Calculations on Pb2AlNbO6 (lead aluminum niobium oxide) (Fm-3m) with DFT (LDA) yield a calculated band gap of 2.51 eV.

Calculations on TaNSe (R-3m) (lattice parameters set to TaNS values) with HSE06+D3(BJ) yield a calculated band gap of 0.54 eV.

Calculations on Hf2PdSi2 (hafnium palladium silicide) (Immm) with vdW-DF2 yield a calculated band gap of 0.00 eV.

With MGGAC, we obtain for Hg4STe3 (R3m) a calculated band gap of 0.00 eV.

With DD-r2SCANH, we obtain for BeMgZn2S4 (beryllium magnesium zinc sulfide) (P-42m) (-1.5% (100) biaxial strain, out-of-plane dimension fixed) a calculated band gap of 4.98 eV.

With AM05, we obtain for BaAgSi (P63/mmc) (on the lattice of BaCuSi) a calculated band gap of 0.00 eV.

Calculations on CdBeSSe (P3m1) with DFT-PBEsol yield a calculated band gap of 1.68 eV.

Calculations on BaCaZn2Ge2 (barium calcium zinc germanide) (P-3m1) with M06-SX yield a calculated band gap of 0.00 eV.

With hybrid DFT (HSE06), we obtain for scandium digermanide (ScGe2) (Cmcm) a calculated band gap of 0.00 eV. Measurements on it find a band gap of 0 eV (a metal, no gap).

Calculations on SmNi2P2 (samarium nickel phosphide) (Fmmm) with DFT (r2SCAN) yield a calculated band gap of 0.00 eV.

With DFT (LDA), we obtain for Sn2STe3 (Cm) (remark: doubtful: it relaxed to a cell whose proportions differ from the given one's by over 8%) a calculated band gap of 0.00 eV.

With DFT (LDA), we obtain for HfGe2SiO8 (I-4m2) a calculated band gap of 2.08 eV.

With vdW-DF3-opt2, we obtain for intermetallic CaYZn (Cm) a calculated band gap of 0.00 eV.

Calculations on CaZnSi (calcium zinc silicide) (Imma) (lattice parameters set to CaAlSi values) with hybrid DFT (HSE06) yield a calculated band gap of 0.00 eV.

Calculations on intermetallic SrAu2GaSn (Imm2) with DFT (r2SCAN) yield a calculated band gap of 0.00 eV.

With hybrid DFT (HSE06), we obtain for Rb2PtS2 (rubidium platinum sulfide) (Immm) a calculated band gap of 2.39 eV.